DFT results

| Formula | Space group | Method | ΔHf [eV per atom] | experimental value |
|---|---|---|---|---|
| D019 Ti3In | - | optB86b-vdW | -0.15 | - |
| Cu3Ni2AgIn2 | R3m | BEEF-vdW | 0.08 | - |
| MnFe2SiGe | P2/m | PET-OMat-S (machine-learned potential) | -0.19 | - |
| Nb7W | I4/mmm | DFT-HSE06 | -0.01 | - |
| HfZrW2C2N2 | C2/m | DFT-PBEsol | -0.63 | - |
| Sr2SbI | R-3m | DFT-HSE06 | -1.53 | - |
| AlC4O2F2 | P-1 | DFT-PBEsol | -0.91 | - |
| TaPd3 | Pmmn | DFT-HSE06 | -0.61 | TaPd3 (I4/mmm): formation enthalpy = -144.4 kJ/mol (direct synthesis calorimetry at 1473 K) |
| MnPt2Ni8 | C2/m | DFT-PBEsol | -0.05 | - |
| Sn5S6 | C2/m | DFT-r2SCAN | -0.40 | - |
| In5GaN3Sb3 | P3m1 | DFT-PBEsol | 0.02 | - |
| Pb4PSbBr2 | P2/m | DFT-PBEsol | -0.38 | - |